{"formula": "SrPd2As2", "sg": "I4/mmm", "xc": "DFT (PBEsol)", "DOS near E_F (about ±0.2 eV) [states/eV per atom]": 0.380, "modulus of rigidity (Hill average) [GPa]": 37.53, "VRH Young's modulus [GPa]": 99.13, "elastic constant C11 [GPa]": 155.7, "elastic constant C12 [GPa]": 40.48, "elastic constant C13 [GPa]": 74.51}
{"formula": "fcc Ca", "sg": "Fm-3m", "xc": "r2SCAN meta-GGA", "DOS near E_F (about ±0.2 eV) [states/eV per atom]": 1.162, "Drude plasma energy ħω_p averaged over directions [eV]": 4.641, "direction-averaged ρλ [10⁻¹⁶ Ω m²]": 12.75}
{"formula": "face-centered cubic Pt", "case": "uniaxial [110] strain of +4.5%, laterally clamped", "xc": "DFT (PBEsol)", "DOS near E_F (about ±0.2 eV) [states/eV per atom]": 1.806, "Fermi velocity averaged over the Fermi surface [10⁵ m/s]": 4.190, "Drude plasma energy ħω_p averaged over directions [eV]": 8.556, "direction-averaged ρλ [10⁻¹⁶ Ω m²]": 3.705, "ΔE vs. the undeformed cell [meV atom⁻¹]": 29.60, "σ (uniaxial, tension positive) [GPa]": 12.69, "expt.": "unstrained Pt (Fm-3m): plasma energy = 6.6 eV (300 K, infrared Drude fit)"}
{"formula": "tetragonal RbO2", "sg": "I4/mmm", "xc": "revPBE", "DOS near E_F (about ±0.2 eV) [states/eV per atom]": 1.890, "Fermi velocity averaged over the Fermi surface [10⁵ m/s]": 1.034}
{"formula": "B2 ZnCu", "case": "(111)-plane biaxial strain: -1%", "xc": "r2SCAN meta-GGA", "DOS near E_F (about ±0.2 eV) [states/eV per atom]": 0.234, "Fermi velocity averaged over the Fermi surface [10⁵ m/s]": 13.93, "Drude plasma energy ħω_p averaged over directions [eV]": 9.905, "free-carrier plasma energy in the ab plane [eV]": 9.919, "c-axis Drude plasma frequency [eV]": 9.879, "direction-averaged ρλ [10⁻¹⁶ Ω m²]": 7.087}
{"formula": "rock salt ScAs", "sg": "Fm-3m", "case": "(001)-plane biaxial strain: -1.2%", "xc": "DFT (PBE)", "DOS near E_F (about ±0.2 eV) [states/eV per atom]": 0.135, "Drude plasma energy ħω_p averaged over directions [eV]": 3.206, "free-carrier plasma energy in the ab plane [eV]": 3.227, "c-axis Drude plasma frequency [eV]": 3.163, "direction-averaged ρλ [10⁻¹⁶ Ω m²]": 36.07, "(ρλ)_ab [10⁻¹⁶ Ω m²]": 35.60}
{"formula": "cubic GaTi", "sg": "Pm-3m", "xc": "rev-vdW-DF2", "DOS near E_F (about ±0.2 eV) [states/eV per atom]": 1.369, "Fermi velocity averaged over the Fermi surface [10⁵ m/s]": 2.590}
{"formula": "cubic Al", "sg": "Fm-3m", "xc": "DFT-LDA", "DOS near E_F (about ±0.2 eV) [states/eV per atom]": 0.392, "Fermi velocity averaged over the Fermi surface [10⁵ m/s]": 15.13, "Drude plasma energy ħω_p averaged over directions [eV]": 12.59, "direction-averaged ρλ [10⁻¹⁶ Ω m²]": 4.932, "expt.": "plasma energy = 15.2 eV (from fit of measured dielectric function to free-electron model, optical), product of resistivity and mean free path = 7.6 10⁻¹⁶ Ω m² (single crystal, by Fuchs' model, residual resistivity against thickness)"}
{"formula": "B2 LaMg", "case": "-1% [001] uniaxial strain", "xc": "DFT (PBE)", "DOS near E_F (about ±0.2 eV) [states/eV per atom]": 0.984, "Fermi velocity averaged over the Fermi surface [10⁵ m/s]": 3.682, "ΔE vs. the undeformed cell [meV atom⁻¹]": 0.256, "σ (uniaxial, tension positive) [GPa]": -0.281}
{"formula": "Ru2GeHf", "sg": "P4/mmm", "xc": "DFT (PBE)", "remark": "doubtful", "DOS near E_F (about ±0.2 eV) [states/eV per atom]": 0.305}
{"formula": "alpha-Sn", "case": "(001)-plane biaxial strain: -1%", "xc": "DFT-LDA", "DOS near E_F (about ±0.2 eV) [states/eV per atom]": 0.050, "ΔE vs. the undeformed cell [meV atom⁻¹]": 1.425, "average in-plane stress (tensile positive) [GPa]": -0.693}
{"formula": "AuSn3", "sg": "Pm-3m", "case": "on the lattice of AuCu3", "xc": "DFT (PBE)", "DOS near E_F (about ±0.2 eV) [states/eV per atom]": 0.304, "Fermi velocity averaged over the Fermi surface [10⁵ m/s]": 12.44}